Compound; Symmetry; Case; Theory; Remark; Result; experiment
Cu1 In1 Pd2; Fm-3m, #225; -; OFR2; -; "D(E) averaged from about 0.2 eV below to about 0.2 eV above EF 0.401 states/eV per atom; avg. Fermi velocity vF 8.143 10⁵ m/s"; -
ordered AlAs0.6Sb0.4; R3m, #160; -; GGA-PBEsol; -; cell volume per atom 25 Å^3/atom; -
kesterite Ag2ZnSiS4; -; -; GGA-PBEsol; -; calculated smallest valence-to-conduction band gap at the same k-point 1.663 eV; Ag2ZnSiS4 (Pc): optical gap 3.28 eV
Cu1 Lu3 O6; P-1, #2; -; SevenNet-l3i5 (machine-learned potential); -; heat of formation -2.9 eV/atom; -
C54 TiGe2; -; -; optB86b-vdW; -; cell volume per atom 16 Å^3/atom; volume 15.97 Å³/atom (diffraction)
In4AlPAs4; Imm2; -; GGA-PBEsol; without LO-TO splitting; highest-frequency Γ mode without LO–TO splitting 345 cm-1; -
Al1 B4 N5; Imm2, #44; +2% biaxial strain in the (001) plane, other dimensions held; PET-OMat-S+D3(BJ) (machine-learned potential); -; "strain energy per atom 12.34 meV/atom; average of the two in-plane principal stresses (tension taken as positive) 14.30 GPa"; -
hcp Rh; P6_3/mmc, #194; -; r²SCAN; -; "C13 195.5 GPa; C33 475.3 GPa; C44 75.96 GPa; Hill-averaged Poisson ratio 0.328; longitudinal acoustic velocity (polycrystalline average) 5.869 km s⁻¹; transverse wave speed cT in a polycrystalline solid 2.968 km s⁻¹"; "Rh (Fm-3m): Poisson's ratio 0.258, transverse speed of sound 3470 m/s; Rh (fcc, Fm-3m): longitudinal speed of sound 6194 m/s"
Be1 Cd3 S1 Te3; R3m, #160; -; HSE; -; cell volume per atom 29 Å^3/atom; -
Cd1 Se1; R3m, #160; -; HSE; -; "unit-cell parameter a 7.528 Å; b-axis lattice constant 4.347 Å; unit-cell edge length c 10.93 Å; mass per unit volume 5.479 g/cm3; average nearest-neighbor distance ⟨dNN⟩ 2.660 Å; mean bond length at the Se site for 4-fold coordination 2.661 Å"; Cd1 Se1 (hexagonal, P63mc): density 5684 kg/m³ (single crystal, 298 K)
KHF; C2/m; -; GGA-PBEsol; -; "mass per unit volume 1.909 g/cm3; average nearest-neighbor distance ⟨dNN⟩ 1.877 Å; unit-cell parameter a 5.224 Å; b-axis lattice constant 5.212 Å; conventional unit cell angle β 97.21 °; average nearest-neighbor distance at the 5-coordinate K site 2.612 Å"; -
ordered Mo0.75W0.25S3; P1, #1; -; GGA-PBEsol; -; electron effective mass 0.78 m_0; -
Mg3Cd3Se2Te4; P3m1; +0.5% biaxial strain in the (0001) plane; LDA; -; cell volume per atom 31 Å^3/atom; -
Au2 Hg1 S2 Se2 Si1; C2, #5; -; GGA-PBEsol; -; incompressibility 18 GPa; -
Ag2 Mg1 Se4 Ti1; I-4, #82; -; SOGGA; -; heat of formation -0.6 eV/atom; -
CaIn2Se4; I422; -; r²SCAN; -; calculated energy band gap 2.0 eV; -